{"formula": "chalcopyrite AgGaS2", "sg": "I-42d", "case": "+1.6% biaxial strain parallel to (100), zero out-of-plane strain", "xc": "evGW0@r2SCAN", "theoretical Eg [eV]": 2.33, "expt.": "unstrained AgGaS2 (I-42d): band gap 2.7 eV"}
{"formula": "CaMgMo2N6", "sg": "P1", "xc": "SCAN", "hole conductivity effective mass (directional harmonic mean) [m_0]": 1.141}
{"formula": "NbVS4 (niobium vanadium sulfide)", "sg": "C2/m", "xc": "r2SCAN+D3(BJ)", "mean atomic volume [A^3/atom]": 18.5}
{"formula": "TaV2MoO6 (tantalum vanadium molybdenum oxide)", "sg": "R3", "xc": "PET-OMat-S (machine-learned potential)", "remark": "doubtful: it relaxed to a cell whose proportions differ from the given one's by over 8%", "C44 [GPa]": 81.67, "polycrystalline Poisson's ratio ν (Hill average)": 0.303, "longitudinal sound speed in the polycrystalline material [km/s]": 6.009, "transverse wave speed cT in a polycrystalline solid [km/s]": 3.196, "Debye temperature ΘD from the average sound velocity [K]": 464.0}
{"formula": "Co-Pd-Ni compound Co4Pd4Ni", "sg": "I4/mmm", "xc": "DFT-r2SCAN", "magnetic moment per atom [Bohr magnetons per atom]": 1.08}
{"formula": "AuCu3-type ScGa3", "xc": "DFT-HSE06", "mean atomic volume [A^3/atom]": 17.0, "expt.": "volume 17.17 Å³/atom (diffraction)"}
{"formula": "PbWO4", "sg": "I41/amd", "xc": "DD-r2SCANH", "theoretical Eg [eV]": 5.81, "expt.": "PbWO4 (I41/a): band gap 4.7 eV (thermoluminescence and photocurrent)"}
{"formula": "MgPb4SSe4", "sg": "I4/m", "xc": "BEEF-vdW", "theoretical Eg [eV]": 1.06}
{"formula": "InGa3Al3As7", "sg": "R3m", "case": "-0.75% biaxial strain in the (0001) plane", "xc": "DFT-HSE06", "out-of-plane strain normal to (0001) [%]": 0.360}
{"formula": "CuZnP2O7", "sg": "C2", "xc": "DFT-PBEsol", "magnetic moment per atom [Bohr magnetons per atom]": 0.09}
{"formula": "LiNiI4", "sg": "P2/m", "xc": "HSEsol", "theoretical Eg [eV]": 0.00}
{"formula": "CaCrCoC2 (calcium chromium cobalt carbide)", "sg": "I-4m2", "case": "collinear up-up-down state", "xc": "DFT-HSE06", "theoretical Eg [eV]": 0.00}
{"formula": "Mo-Rh-Ni compound Mo2RhNi", "sg": "P4/mmm", "xc": "MACE-MPA-0 (machine-learned potential)", "lowest ω_opt(Γ) (< 0 if imaginary) [cm^-1]": 116.3}
{"formula": "Al4SnSiTe2", "sg": "I-4", "xc": "mBJ", "theoretical minimum direct energy gap [eV]": 1.565}
{"formula": "Sr2HfMoO6 (strontium hafnium molybdenum oxide)", "sg": "Fm-3m", "case": "fixed Ba2HfMoO6 cell", "xc": "DFT-HSE06", "theoretical Eg [eV]": 0.00}
{"formula": "C2H2N2S", "sg": "Pnma", "case": "at p = 4 GPa", "xc": "DFT-r2SCAN", "theoretical minimum direct energy gap [eV]": 2.241}
{"formula": "BaCaNH", "sg": "P63mc", "xc": "LAK", "E_f [eV per atom]": -0.59}
{"formula": "NaLiTa2S4 (sodium lithium tantalum sulfide)", "sg": "P-3m1", "xc": "DFT-HSE06", "theoretical minimum direct energy gap [eV]": 2.057, "hole conductivity effective mass (directional harmonic mean) [m_0]": 0.533, "isotropic shear modulus μ (Hill approximation) [GPa]": 61.73, "E_Hill [GPa]": 151.0, "C11 [GPa]": 209.3, "C12 [GPa]": 54.02}
{"formula": "MgMoN2 (magnesium molybdenum nitride)", "sg": "P63/mmc", "xc": "DFT-PBEsol", "εs": 15.3}
{"formula": "Ba4Zn6TlInSn8", "sg": "I-42m", "xc": "SOGGA", "remark": "doubtful", "mean density of states in a window of roughly ±0.4 eV centred on EF [states/eV per atom]": 0.268}
{"formula": "FeMn6Pd", "sg": "Pmm2", "xc": "DFT-PBEsol", "E_f [eV per atom]": 0.05}
{"formula": "Cs2YScTe4 (cesium yttrium scandium telluride)", "sg": "P-3m1", "xc": "DFT-r2SCAN", "incompressibility [GPa]": 30}
{"formula": "C14H14N4O6", "sg": "P-1", "xc": "r2SCAN+D3(BJ)", "average electron effective mass [m_0]": 4.32}
{"formula": "Tl6WO12", "sg": "R-3", "xc": "DFT-r2SCAN", "unit-cell parameter a [angstrom]": 9.783, "unit-cell parameter c [angstrom]": 9.416, "ρ_calc [g cm⁻³]": 10.23, "average nearest-neighbor distance ⟨dNN⟩ [angstrom]": 2.056}
{"formula": "Co3Si", "sg": "Pm-3m", "xc": "DFT-HSE06", "mean atomic volume [A^3/atom]": 11.5}
{"formula": "CuMnGaS3 (copper manganese gallium sulfide)", "sg": "P1", "case": "+−+− spin arrangement", "xc": "WC", "magnetic moment per atom [Bohr magnetons per atom]": 0.00}
{"formula": "Ag4Cl2IBr", "sg": "I-4", "xc": "AM05", "remark": "doubtful: it includes the strain energy of another functional's geometry", "E_f [eV per atom]": -0.32}
{"formula": "C12H10I2ZnN2O4", "sg": "P-1", "xc": "r2SCAN+D3(BJ)", "average electron effective mass [m_0]": 2.54}
{"formula": "Pb2SnZn2Te5 (lead tin zinc telluride)", "sg": "R3m", "xc": "DFT-PBEsol", "E_f [eV per atom]": -0.24}
{"formula": "CoAu6In2", "sg": "C2/m", "xc": "SevenNet-l3i5 (machine-learned potential)", "remark": "doubtful: it relaxed to a cell whose proportions differ from the given one's by over 8%", "mean atomic volume [A^3/atom]": 18.1}
{"formula": "RbTl3I4 (rubidium thallium iodide)", "sg": "Cmmm", "xc": "DFT-r2SCAN", "remark": "doubtful", "average electron effective mass [m_0]": 0.35}
{"formula": "ZrW2AlC2 (zirconium tungsten aluminum carbide)", "sg": "P63/mmc", "xc": "LAK", "mean density of states in a window of roughly ±0.4 eV centred on EF [states/eV per atom]": 0.436}